According to PBE, Ga2NAs in R3m (+0.75% uniaxial strain along [1-100]) has a volume of 17.5 A^3/atom.
At the WC level, Li4Co3OF8 in Cm (-1% biaxial strain in the (100) plane) shows a calculated E_g of 0.17 eV.
At the PBE level, titanium niobium silicide (TiNbSi4) in F222, no. 22 (uniaxial strain ε = -0.8% along [100]) shows a volume of 14.4 A^3/atom.
According to rigid-ion Morse (force field), cubic strontium titanate in Pm-3m, no. 221 has a volume of 12.1 A^3/atom. Measurements on SrTiO3 (Pm-3m) find a volume of 11.91 Å³/atom (diffraction).
At the PBEsol level, the Gd-La-Pd compound GdLaPd4 in F-43m, no. 216 (+1% (001) biaxial strain) shows a largest local spin magnetic moment μ_spin of 6.765 Bohr magnetons, an E(ε) − E(0) of 1.417 meV/atom and an average in-plane normal stress (+ tensile, − compressive) of 1.240 GPa.
At the LDA level, IrSi (iridium monosilicide) in Pm-3m, no. 221 shows a mean density of states in a window of roughly ±0.2 eV centred on E_F of 1.109 states/eV per atom and an average Fermi velocity of 3.394 10⁵ m/s.
According to r²SCAN, strontium titanium tin oxide (SrTi2SnO6) in P4/mmm, no. 123 (under 4.5 GPa pressure) has a lattice parameter a of 3.887 Å, a lattice constant c of 7.780 Å, a calculated density of 5.624 g/cm^3, a mean distance to the closest neighbouring atom of 2.103 Å, a distance from tin to the closest atom in its first coordination shell of 2.748 Å and a distance from Sn to its farthest first-shell neighbor of 2.766 Å.
According to SevenNet-l3i5 (machine-learned potential), Ti in Fm-3m has a Debye temperature from elastic constants of 175.0 K. In the lab, Ti (P63/mmc) shows a Debye temperature of 425 K (calorimetric, from low-temperature specific heat, critically selected value).
According to PBEsol, yttrium silver boride (YAg3B) in Pm-3m, no. 221 has a calculated density of 8.140 g/cm^3, a mean distance to the closest neighbouring atom of 2.393 Å, a lattice parameter a of 4.420 Å and an Ag-site bond length averaged over the 2 nearest neighbours of 2.210 Å.
According to LDA, MgSb2TiS6 in R3, no. 146 has a calculated lowest direct bandgap of 0.785 eV.
At the PET-MAD-S 1.6 (machine-learned potential) level, hexagonal palladium silicide shows a volume of 14.1 A^3/atom. As measured, it has a volume of 13.94 Å³/atom (diffraction).
At the MS2 level, ScAlO3 in R3c shows a directional harmonic mean hole mass ⟨1/m_h*⟩⁻¹ of 1.089 m_e.
At the rev-vdW-DF2 level, SnO (tin monoxide) in Cmce, no. 64 shows a volume of 18.0 A^3/atom. Measurements on SnO (P4/nmm) find a volume of 17.46 Å³/atom (diffraction).
According to PBEsol, ordered W0.5Mo0.5O3 in P21, no. 4 has a formation energy of -2.09 eV atom⁻¹.
At the revPBE level, ScAlN2 in P4/mmm (+1.2% biaxial strain in the (100) plane) shows a calculated lowest direct bandgap of 0.789 eV.
According to WC, InScNAs in P3m1 (on the lattice of InGaNAs) has a mean density of states in a window of roughly ±0.2 eV centred on E_F of 0.375 states/eV per atom.
At the PBE+rVV10L level, MnSe2 (manganese diselenide) in Fd-3m, no. 227 shows a net magnetization of 0.97 Bohr magnetons per atom. In the lab, MnSe2 (P-3m1) shows a saturation moment per atom of 1.3 μB (monolayer, film, approximate, MBE-grown on GaSe-seeded GaAs).
At the PBE level, potassium aluminum hafnium oxide (KAlHf2O6) in P4/mmm, no. 123 (remark: doubtful: the gap is so narrow that the bands may be crossed or inverted) shows a calculated E_g of 0.12 eV.
At the PET-OMat-S (machine-learned potential) level, TlVCGe in R3m, no. 160 shows an elastic stiffness coefficient c44 of 8.21 GPa, a Poisson's ratio (Voigt–Reuss–Hill average) of 0.449, a polycrystalline P-wave velocity of 2.771 km/s, a speed of sound (shear waves, polycrystal) of 0.842 km/s and a Debye temperature from elastic constants of 103.3 K.
According to LDA, ordered W0.5Mo0.5N in P3m1, no. 156 (+3% biaxial (10-10) strain at constant perpendicular cell length) has an E(ε) − E(0) of 47.93 meV/atom and an average in-plane normal stress (+ tensile, − compressive) of 21.04 GPa.
At the PW91 level, rhombohedral BiAlO3 in R3c shows a volume of 11.4 A^3/atom.
At the PBEsol level, TiNiGe2Si2 in C2, no. 5 shows a lattice parameter a of 4.837 Å, a unit cell dimension b of 8.049 Å, a lattice constant c of 4.963 Å, a calculated density of 6.049 g/cm^3, a mean distance to the closest neighbouring atom of 2.560 Å and an angle β between the conventional lattice vectors a and c of 118.9 degrees.
At the PBEsol level, copper zirconium tungsten oxide (Cu2ZrWO6) in R-3, no. 148 shows a volume of 11.2 A^3/atom.
At the PET-OMAD-S (machine-learned potential) level, tantalum tungsten niobium phosphide (TaWNbP3) in Cm, no. 8 shows a modulus of rigidity (Hill average) of 114.0 GPa, an aggregate Young's modulus Y (VRH) of 288.3 GPa, a Poisson's ratio (Voigt–Reuss–Hill average) of 0.265, a polycrystalline P-wave velocity of 5.923 km/s, a speed of sound (shear waves, polycrystal) of 3.352 km/s and a Debye temperature from elastic constants of 449.8 K.